According to MN12-L, CuSr (space group No. 166) ([0001] axis strained by -3%, remaining dimensions unchanged) has a density of states within about 0.2 eV of the Fermi energy of 0.629 states/eV per atom and a ⟨vF⟩ of 4.219 10⁵ m/s. At the MS2 level, Al2RhZr (space group No. 63) (remark: doubtful: it includes the strain energy of another functional's geometry) shows a formation energy from the elements of -0.79 eV atom⁻¹. According to B3LYP, Be2CdSe4Zn (space group No. 6) has a calculated E_gap of 3.18 eV. At the SevenNet-0+D3(BJ) (machine-learned potential) level, Bi2OSe2 (space group C2/m) shows a lowest optical-branch frequency at the BZ center (negative for an imaginary mode) of 35.40 cm⁻¹. At the r2SCAN level, Ni2In-type calcium fluoride (space group No. 194) shows a formation energy from the elements of -4.05 eV atom⁻¹. Experimentally, CaF2 (Fm-3m) has a formation enthalpy of -291.5 kcal/mol (298 K). According to optB88-vdW, PtWZr6 (space group No. 139) (remark: doubtful: it includes the strain energy of another functional's geometry) has a formation energy from the elements of -0.24 eV atom⁻¹. At the HSE03 level, AgAl5Pd4 (space group No. 123) shows a mean atomic volume of 14.7 Å³/atom. According to GW (G0W0 from LDA), hafnium oxide (space group No. 31) ([100], [010] shear strain component = +2.25%) has a calculated minimum vertical band gap of 5.929 eV. Measurements on unstrained HfO2 (monoclinic, P21/c) find a smallest direct gap of 5.61 eV (powder, 300 K, diffuse reflectance).